A (10-10) slab of Sr2Ag6Sn (with a thickness of about 10 Å, orientation given in the ordered crystal's own axes) was studied in DFT (PBEsol), where its average DOS within approximately ±0.2 eV of the Fermi level equals 0.444 states/eV per atom.
Rh_Pt⁰ (site 2 of 2) in MnRhPt6 in I4/mmm (32-atom supercell, referenced to the pure elements) was studied in r2SCAN meta-GGA, where its E_form equals 0.14 eV.
Within r2SCAN meta-GGA, O_N (next to 3 Ta and 3 V) in Ta2NbVN4 in P-6m2 (on 1 of 16 sublattice sites) is found to have a substitutional energy of -1.12 eV.
Within DFT (PBEsol), Bi substituting for Si in Cu2SiS3 in Cmc21 (1 in 6) is found to have a substitutional energy of 2.15 eV.
V_Sn⁰ in Yb2SnGe2 in P4/mbm (supercell size: 30 atoms) was studied in HSE06 hybrid DFT (remark: doubtful), where its average DOS within approximately ±0.4 eV of the Fermi level equals 0.375 states/eV per atom.
Within HSE06 hybrid DFT, v_W⁰ in WPd2 in Immm (supercell size: 27 atoms, chemical potential limit: Pd-rich) (remark: doubtful: it includes the strain energy of another functional's geometry) is found to have an E_form of 1.52 eV.
Within DFT (PBEsol), ScPt3Al2 in P6_3/mmc is found to have an average DOS within approximately ±0.4 eV of the Fermi level of 0.292 states/eV per atom.
Within r2SCAN meta-GGA, a (010)-oriented surface of K2N2Cl in C2/m (8.4 Å thick film) is found to have an average nearest-neighbor distance of 2.175 angstrom, a height difference between the highest and lowest nuclei in the film of 6.486 angstrom and a minimum distance between any two atoms of 1.146 angstrom.
A (110)-oriented surface of TiNbRu2 in P4/mmm (6.5 Å thick film) was studied in r2SCAN meta-GGA, where its specific surface energy equals 2.46 J/m^2.
A neutral Si interstitial in Sr2MgPd4Si3 in P-4m2 (40-atom cell) was studied in r²SCAN+SOC, where its average DOS within approximately ±0.4 eV of the Fermi level equals 0.432 states/eV per atom.
Within r²SCAN+rVV10, the (001) surface of rock-salt YSb in Fm-3m (18.4 Å film) is found to have an average DOS within approximately ±0.2 eV of the Fermi level of 0.081 states/eV per atom.
A (10-10)-oriented surface of YSc2Pd4In in R-3m (6.7 Å thick film) was studied in MS-PBEl, where its average DOS within approximately ±0.2 eV of the Fermi level equals 0.699 states/eV per atom.
ZnIn4Ga5 in P1 was studied in DFT (PBEsol), where its average DOS within approximately ±0.4 eV of the Fermi level equals 0.394 states/eV per atom.
Within HSE06 hybrid DFT, Pb4Hf3TiO12 in Pm is found to have a cell length a of 4.182 angstrom, a lattice constant b of 11.53 angstrom and a cell length c of 5.796 angstrom.
Cl_Se (site 3 of 3) in Si2SSe3 in Cm (on 1 of 18 sublattice sites) was studied in r²SCAN+D3(BJ), where its net spin magnetization integrated over the cell equals 1 Bohr magnetons and its highest spin moment of any atom equals 0.145 Bohr magnetons.
Within HSE06 hybrid DFT, LaCo2P2 in P4/nmm is found to have an average DOS within approximately ±0.2 eV of the Fermi level of 0.335 states/eV per atom, a spin polarisation near the Fermi level of -8.90 % and a highest spin moment of any atom of 1.331 Bohr magnetons. Experimentally, LaCo2P2 (tetragonal ThCr2Si2-type, I4/mmm) has an ordered moment of 0.44 μB (for Co, neutron powder diffraction).
Within rev-vdW-DF2, Cu2BiF8 in C2/m is found to have a net magnetic moment μ of 0.23 μ_B/atom.
V_In⁰ in PdAu2In in P4/mmm (32-atom supercell, referenced to the pure elements) was studied in DFT (PBEsol), where its E_form equals 1.19 eV.
AlGa3Te3S in Cm was studied in r²SCAN+D3(BJ), where its cell length a equals 6.834 angstrom, its lattice constant b equals 3.952 angstrom, its cell length c equals 16.57 angstrom, its calculated density equals 4.832 g/cc, its average nearest-neighbor distance equals 2.505 angstrom and its average distance d_avg from Al to the 4 nearest atoms equals 2.435 angstrom.
A freestanding sheet of AlOCl in Pca2_1 (layer count 1) was studied in r²SCAN+D3(BJ) (remark: doubtful), where its harmonic mean of the directional hole effective masses equals 1.482 m₀.
Within r²SCAN+rVV10, Sb_Ni in hexagonal perovskite BaNiO3 (on 1 of 12 sublattice sites) is found to have a net spin magnetization integrated over the cell of 1 Bohr magnetons and a highest spin moment of any atom of 0.475 Bohr magnetons.
Within r2SCAN meta-GGA, a neutral P interstitial in Ga7P2AsSb4 in R3m (42-atom cell) is found to have a computed HOMO-LUMO gap of 0.000 eV.
Within OFR2, the (100) surface of RhPt3 in I4/mmm (9.7 Å film) is found to have a work function φ of 5.50 eV.
Ti_Ta⁰ (6-fold site) in Ti3Ta3Si4 in C2 (30-atom supercell, referenced to the pure elements) was studied in HSE06 hybrid DFT (remark: doubtful: it includes the strain energy of another functional's geometry), where its E_form equals -0.20 eV.